DFT results

Within GGA-PBE, Ga4P3N [P-43m] is found to have a volume of 18.3 Å³/atom.

rock-salt SnTe [Fm-3m] was studied in r²SCAN, where its volume equals 32.3 Å³/atom. Experiment gives it a volume of 31.55 Å³/atom (diffraction).

wurtzite aluminum arsenide was studied in GGA-PBE, where its volume equals 23.5 Å³/atom. Experiment gives AlAs (F-43m) a volume of 22.67 Å³/atom (diffraction).

Al₄P₂AsSb [#6] was studied in GGA-PBEsol, where its volume equals 23.1 Å³/atom.

Within PBE+D3(BJ), GaSbTe₃ [#160] is found to have a volume of 28.5 Å³/atom.

Within PET-MAD-S 1.6 (machine-learned potential), Al₂InGa₃P₆ [#8] is found to have a volume of 21.2 Å³/atom.

Within GGA-PBE, ordered GeTe₀.₂₅Se₀.₇₅ [#160] is found to have a volume of 25.0 Å³/atom.

Within GGA-PBEsol, NbNiAl₂ [#119] is found to have a volume of 14.4 Å³/atom.

GeS2 [P42/nmc] was studied in PET-MAD-S 1.6+D3(BJ) (machine-learned potential), where its volume equals 22.4 Å³/atom. Experimentally, GeS2 (I-42d) has a volume of 22.88 Å³/atom (diffraction).

L10 MnGa [#123] was studied in MACE-MPA-0 (machine-learned potential), where its volume equals 13.8 Å³/atom.

trigonal Te [P3121] was studied in GGA-PBE, where its volume equals 34.7 Å³/atom. When it is measured, the volume is 33.99 Å³/atom (diffraction).

L10 NiCu was studied in MEAM (force field), where its volume equals 11.4 Å³/atom.

Within r²SCAN, Mg₂ZnSi₂ [#13] is found to have a volume of 18.9 Å³/atom.

Within SevenNet-0 (machine-learned potential), LuScTaNbO₈ [#3] is found to have a volume of 12.4 Å³/atom.

Within GGA-PBE, TaW₃ [#166] is found to have a volume of 16.5 Å³/atom.

PdPt3Se4S4 [P-1] was studied in DFT-LDA, where its volume equals 19.8 Å³/atom.

Within PET-MAD-S 1.6 (machine-learned potential), Be₂GaTi₃ [#164] is found to have a volume of 13.6 Å³/atom.

Within GGA-PBEsol, tetragonal rutile tin dioxide is found to have a volume of 12.2 Å³/atom. As measured, SnO2 (P42/mnm) has a volume of 11.92 Å³/atom (diffraction).

Sc₄AlInN₆ [#8] was studied in PET-OMAD-S (machine-learned potential), where its volume equals 10.9 Å³/atom.

Within MACE-MPA-0 (machine-learned potential), BaCa₅ [#12] is found to have a volume of 45.4 Å³/atom.

Within PET-MAD-S 1.6+D3(BJ) (machine-learned potential), In₃P₂As [#8] is found to have a volume of 26.2 Å³/atom.

PbCrO4 [P21/c] was studied in GGA-PBEsol, where its volume equals 14.4 Å³/atom. When PbCrO4 (P21/c) is measured, the volume is 14.62 Å³/atom (diffraction).

Within RPBE, tetragonal zirconium dioxide is found to have a volume of 11.9 Å³/atom. Experimentally, it has a volume of 11.16 Å³/atom (diffraction).

In₈AlGaAs₁₀ [#6] was studied in PET-MAD-S 1.6 (machine-learned potential), where its volume equals 27.3 Å³/atom.